Q: What does M06-HF give for AgAlSiS4 in I-4, #82 (+0.5% biaxial strain in the (001) plane)?
A: The computed direct band gap is 9.206 eV.

Q: What does hybrid DFT (HSE06) give for Hf2N2Se in P6_3/mmc, #194?
A: The computed direct band gap is 2.837 eV and the hole eff. mass (directional harmonic avg.) is 0.397 m_0.

Q: What does RS-DDH give for KLaSe2 in P6_3/mmc, #194?
A: The computed direct band gap is 3.833 eV.

Q: What does r²SCANh give for SrCaSb in I4/mmm, #139?
A: The computed direct band gap is 0.804 eV.

Q: What does hybrid DFT (HSE06) give for GeHfO3 in R3m, #160?
A: The computed direct band gap is 4.776 eV.

Q: What does hybrid DFT (HSE06) give for CdMg3Te4 in Pmm2, #25?
A: The computed direct band gap is 2.719 eV, the hole eff. mass (directional harmonic avg.) is 0.386 m_0, the GH is 13.77 GPa, the modulus of elasticity (Hill average) is 36.81 GPa, the Hill-averaged Poisson ratio is 0.337 and the polycrystalline P-wave velocity is 3.637 km/s.
When CdMg3Te4 (alloy, F-43m) is measured, the band gap is 2.8 eV (film).

Task: estimate the TPSSh result for platinum monosulfide (PtS) in P4_2/m, #84 (-4.5% uniaxial strain along [110]).
Answer: computed direct band gap 0.929 eV
As measured, unstrained PtS (P42/mmc) has an optical gap of 0.8 eV (298 K).

Q: What does GW (G0W0@r²SCAN) give for BeHg2Zn2Se5 in I-4m2?
A: The computed direct band gap is 1.267 eV.

Task: estimate the M06-SX result for In3PSb2 in I-4m2, #119.
Answer: computed direct band gap 0.356 eV

Task: estimate the revPBE0 result for gallium(II) oxide (GaO) in Imm2, #44 (-0.5% uniaxial strain along [010]).
Answer: computed direct band gap 3.596 eV

Q: What does hybrid DFT (HSE06) give for Mg2STe in P3m1, #156?
A: The computed direct band gap is 2.376 eV.

Q: What does HSE06+D3(BJ) give for Ga5Al3TeSe7 in P3m1 (-2.25% biaxial strain in the (0001) plane, other dimensions held)?
A: The computed direct band gap is 1.567 eV, the strain-induced change in total energy is 10.53 meV per atom and the average in-plane stress (tensile positive) is -3.236 GPa.